Computed values

According to r2SCAN, Heusler Co2FeSi has a cell volume per atom of 11 Å3/atom.
According to r2SCAN, CsCuPTe2Se (No. 14) has a cell volume per atom of 33 Å3/atom.
According to r²SCAN+rVV10, ZnBe2Se3 (R3m) has a cell volume per atom of 19 Å3/atom.
At the r²SCAN+rVV10 level, Ca2SnSiO4I2 (No. 2) shows a cell volume per atom of 22 Å3/atom.
According to r²SCAN+rVV10, rhombohedral Sb2Te3 (R-3m) has a cell volume per atom of 33 Å3/atom. When Sb2Te3 (R-3m) is measured, the volume is 31.97 Å³/atom (302 K, diffraction).
At the r²SCAN+rVV10 level, GaAlSe3 (No. 160) shows a cell volume per atom of 23 Å3/atom.
At the r2SCAN level, YSc2Rh4Al (No. 123) shows a cell volume per atom of 16 Å3/atom.
According to HSE06, V2O5 (vanadium pentoxide) (No. 129) has a cell volume per atom of 14 Å3/atom. Experimentally, V2O5 (Pmmn) has a volume of 12.65 Å³/atom (diffraction).
According to r²SCAN+rVV10, BiSnSe3 (P21/m) has a cell volume per atom of 29 Å3/atom.
According to PBEsol, Li3NiIr5Zn (No. 8) has a cell volume per atom of 13 Å3/atom.
At the r2SCAN level, TiPd3Pt4 (No. 139) shows a cell volume per atom of 15 Å3/atom.
According to r²SCAN+U, Bi2NiMnO6 (P21/c) has a cell volume per atom of 12 Å3/atom.
At the r2SCAN level, MgGe2O5 (No. 62) shows a cell volume per atom of 12 Å3/atom.
At the r²SCAN+rVV10 level, W2Se3S (No. 194) shows a cell volume per atom of 20 Å3/atom.
According to r2SCAN, LaSiBO5 (P31) has a cell volume per atom of 12 Å3/atom. Experimentally, LaSiBO5 (P31) has a volume of 11.33 Å³/atom (diffraction).
At the r²SCAN+rVV10 level, In4Se3 (tetraindium triselenide) (No. 58) shows a cell volume per atom of 28 Å3/atom.
According to r2SCAN, BiAsO (No. 11) has a cell volume per atom of 21 Å3/atom.
At the r2SCAN level, MgAl2SiN4 (No. 7) shows a cell volume per atom of 10 Å3/atom.
At the r2SCAN level, LaOF (lanthanum oxyfluoride) (No. 216) shows a cell volume per atom of 16 Å3/atom. Experimentally, LaOF (R-3m) has a volume of 15.96 Å³/atom (diffraction).
According to r2SCAN, Pt8Ir2Te3Se17 (Pm) has a cell volume per atom of 24 Å3/atom.
According to r²SCAN+U, spinel MgRh2O4 (No. 227) has a cell volume per atom of 11 Å3/atom. In the lab, it shows a volume of 11.08 Å³/atom (diffraction).
At the r²SCAN+U+rVV10 level, TaVO5 (No. 62) shows a cell volume per atom of 16 Å3/atom. Measurements on it find a volume of 16.19 Å³/atom (diffraction).
According to HSE06+D3, Mg2TeBr2 (No. 160) has a cell volume per atom of 26 Å3/atom.
According to r²SCAN+rVV10, ZnSnN2 (zinc tin nitride) (No. 26) has a cell volume per atom of 13 Å3/atom.
According to r²SCAN+rVV10, Ba5O3Se2 (No. 71) has a cell volume per atom of 27 Å3/atom.
At the r²SCAN+rVV10 level, Sc2ZrSe3 (No. 164) shows a cell volume per atom of 20 Å3/atom.
According to r²SCAN+U, Nb6V3O11 (P-3m1) has a cell volume per atom of 11 Å3/atom.
At the r²SCAN+rVV10 level, brucite magnesium hydroxide shows a cell volume per atom of 8 Å3/atom. When Mg(OH)2 (P-3m1) is measured, the volume is 8.15 Å³/atom (diffraction).
At the r²SCAN+rVV10 level, Cs3RbPb2Ge2 (No. 122) shows a cell volume per atom of 41 Å3/atom.
At the r²SCAN+rVV10 level, RbBeP (Pnma) shows a cell volume per atom of 24 Å3/atom.
According to r2SCAN, RbLuF4 (Pnma) has a cell volume per atom of 16 Å3/atom.
According to r²SCAN+rVV10, As2S (No. 63) has a cell volume per atom of 25 Å3/atom.